Simulation summary

r²SCAN+U gives Ba3CoO4 in C2/c a net magnetization of 0.38 μB/atom. r2SCAN gives TbPO4 (terbium phosphate) in I41/amd a formation energy of -3.31 eV per atom. In experiments on it, the formation enthalpy is -1969 kJ/mol, or -3.401 eV/atom (powder, 298.15 K, oxide-melt solution calorimetry). r²SCAN+U gives ZnCoTi(PO4)3 in R3c a mean phonon frequency ⟨ω⟩ for Zn atoms of 131 cm-1, a mean phonon frequency ⟨ω⟩ for Co atoms of 241 cm-1, a mean phonon frequency ⟨ω⟩ for Ti atoms of 335 cm-1, a mean phonon frequency ⟨ω⟩ for P atoms of 635 cm-1 and a mean phonon frequency ⟨ω⟩ for O atoms of 504 cm-1. r2SCAN gives NiInCr4Se8 in F-43m (at 600 K) a frequency below which phonons contribute 50% of κL of 44 cm-1 and a frequency below which phonons contribute 90% of κL of 110 cm-1. HSE06 with spin–orbit coupling gives conduction-band electrons in PbZrO3 (PZO) in P4mm a Seebeck coefficient (1e+18 cm⁻³ doping, 300 K) of -367 uV/K, a Seebeck coefficient (1e+19 cm⁻³ doping, 300 K) of -179 uV/K and a Seebeck coefficient (1e+20 cm⁻³ doping, 300 K) of -51 uV/K. r²SCAN with spin–orbit coupling gives GeNb3S6 in P63/mcm (remark: The undoped crystal's own electrons and holes change the coefficient by 10 μV/K or more up to 10²¹ per cm³ at 300 K, up to 10²¹ at 600 K and up to 10²¹ at 900 K, and the second set's often at heavier doping and lower temperature too. Those values hang on the overlap, and on giving electrons and holes the same relaxation time. r2SCAN can close a real gap. HSE06 gives these bands no gap) a Seebeck coefficient Sa of the undoped material at 300 K of 13 uV/K, a Seebeck coefficient Sa of the undoped material at 600 K of 25 uV/K, a Seebeck coefficient Sa of the undoped material at 900 K of 35 uV/K, an intrinsic Seebeck coefficient along the c axis at 300 K of 29 uV/K, an intrinsic Seebeck coefficient along the c axis at 600 K of 69 uV/K and an intrinsic Seebeck coefficient along the c axis at 900 K of 109 uV/K. r2SCAN gives BaO3 in Aea2 an average on-site IFC (Ba) of 104 N/m and an average on-site IFC (O) of 201 N/m. r2SCAN gives Li4NCl in R-3m a static k value of 9.0. r²SCAN+U and HSE06 gives CrTiO3 in P1 a strongest infrared line wavenumber of 479 cm-1, an intensity of the strongest infrared line of 1433 km/mol, a total intensity of the IR-active modes of 4917 km/mol and a highest longitudinal-optic (LO) polar mode frequency of 734 cm-1. r2SCAN predicts that Pt4SeS3 in P-4m2 has a vibrational Helmholtz free energy at 50 K of 42 meV/atom, a vibrational Helmholtz free energy at 100 K of 38 meV/atom, a vibrational Helmholtz free energy at 200 K of 22 meV/atom, a vibrational Helmholtz free energy at 298 K of -3 meV/atom, a vibrational Helmholtz free energy at 600 K of -123 meV/atom and a vibrational Helmholtz free energy at 1000 K of -340 meV/atom. HSE06 with spin–orbit coupling predicts that conduction-band electrons in Lu2Hf2O7 (lutetium hafnate) in C2/m has a peak τ-scaled power factor σS²/τ at 300 K of 2.8 ×10¹⁰ W/(m K² s), a peak τ-scaled power factor σS²/τ at 600 K of 7.9 ×10¹⁰ W/(m K² s) and a peak τ-scaled power factor σS²/τ at 900 K of 14 ×10¹⁰ W/(m K² s). r2SCAN gives SrAg2F8 in I422 (remark: signs depend on the cell's orientation) a linear electro-optic coefficient r41 of -0.85 pm/V. r²SCAN+U gives CrP3O9 (chromium metaphosphate) in Cc a net magnetization of 0.23 μB/atom. r2SCAN predicts that Ho3CuSiS7 in P63 has a mean phonon frequency ⟨ω⟩ for Ho atoms of 99 cm-1, a mean phonon frequency ⟨ω⟩ for Cu atoms of 150 cm-1, a mean phonon frequency ⟨ω⟩ for Si atoms of 399 cm-1 and a mean phonon frequency ⟨ω⟩ for S atoms of 259 cm-1. r²SCAN+rVV10 predicts that Rb3PS4 (rubidium tetrathiophosphate) in Pnma has an rms vibrational amplitude of Rb in the a direction at 298 K of 0.161 Å, an rms displacement of Rb along the b axis at 298 K of 0.195 Å, a r.m.s. amplitude of thermal vibration of Rb along the c-axis at T = 298 K of 0.160 Å, an rms vibrational amplitude of P in the a direction at 298 K of 0.117 Å, an rms displacement of P along the b axis at 298 K of 0.138 Å and a r.m.s. amplitude of thermal vibration of P along the c-axis at T = 298 K of 0.116 Å. r²SCAN with spin–orbit coupling predicts that conduction-band electrons in SrCaO2 in I41/amd has a Seebeck coefficient (1e+18 cm⁻³ doping, 600 K) of -596 uV/K, a Seebeck coefficient (1e+19 cm⁻³ doping, 600 K) of -400 uV/K, a Seebeck coefficient (1e+20 cm⁻³ doping, 600 K) of -219 uV/K and a Seebeck coefficient (1e+21 cm⁻³ doping, 600 K) of -76 uV/K. r²SCAN+rVV10 gives Cd3ZnTe4 in I-42m a constant-volume specific heat capacity at 298 K of 0.213 J/g·K. r2SCAN predicts that Rb2LiPO4 in Cmc21 (remark: signs depend on the cell's orientation) has a piezoelectric strain constant d15 of -2.4 pC/N, a piezoelectric strain constant d24 of 0.1 pC/N, a piezoelectric strain constant d31 of 0.2 pC/N, a piezoelectric strain constant d32 of -1.1 pC/N and a piezoelectric strain constant d33 of 1.3 pC/N. PBEsol with spin–orbit coupling gives Hf2S in P-3m1 a superconducting transition temperature for μ* = 0.10 of 0.00 K and a superconducting transition temperature for μ* = 0.16 of 0.00 K. r2SCAN gives AgCd2InS4 in I-42m a single-axis r.m.s. amplitude of vibration of S at 0 K of 5.4 pm, a single-axis r.m.s. amplitude of vibration of S at 300 K of 12.4 pm, a single-axis r.m.s. amplitude of vibration of Ag at 0 K of 5.7 pm, a single-axis r.m.s. amplitude of vibration of Ag at 300 K of 18.4 pm, a single-axis r.m.s. amplitude of vibration of Cd at 0 K of 4.8 pm and a single-axis r.m.s. amplitude of vibration of Cd at 300 K of 13.9 pm. r²SCAN+rVV10 and r²SCAN gives C2H6N4O4PRb in Fdd2 a frequency of the most intense Raman mode of 3359 cm-1, an area fraction of the most intense Raman line in per cent of 17, a scattering efficiency of the strongest Raman-active phonon of 69 ×10⁻⁹ per cm per sr, a total Raman efficiency S_tot of 410 ×10⁻⁹ per cm per sr and an average electronic dielectric constant of 2.55. r²SCAN with spin–orbit coupling predicts that positive charge carriers (holes) in Cu2CdIn2Se5 in Cm (remark: The undoped crystal's own electrons and holes change the coefficient by 10 μV/K or more up to 10¹⁹ per cm³ at 300 K, up to 10²⁰ at 600 K and up to 10²⁰ at 900 K, and the second set's often at heavier doping and lower temperature too. Those values, of which some even have their sign reversed, hang on the gap, and on giving electrons and holes the same relaxation time. r2SCAN can close a real gap. HSE06 gives these bands a gap of 0.58 eV) has a peak τ-scaled power factor σS²/τ at 300 K of 5.4 ×10¹⁰ W/(m K² s), a peak τ-scaled power factor σS²/τ at 600 K of 13 ×10¹⁰ W/(m K² s) and a peak τ-scaled power factor σS²/τ at 900 K of 25 ×10¹⁰ W/(m K² s). r2SCAN predicts that GaP (gallium phosphide) has a highest longitudinal-optic (LO) polar mode frequency of 397 cm-1. Experiment gives GaP (F-43m) a zone-centre LO phonon of 401 cm⁻¹ (zincblende, infrared lattice spectra). HSE06 predicts that BaSb2O4 in C2/m has an ε_inf of 3.58, a refractive index n of 1.89, a birefringence magnitude of 0.219, an electronic zero-frequency reflectivity R(0) of 0.095 and an electronic contribution to the polarizability of 16.0 Å³ per formula unit.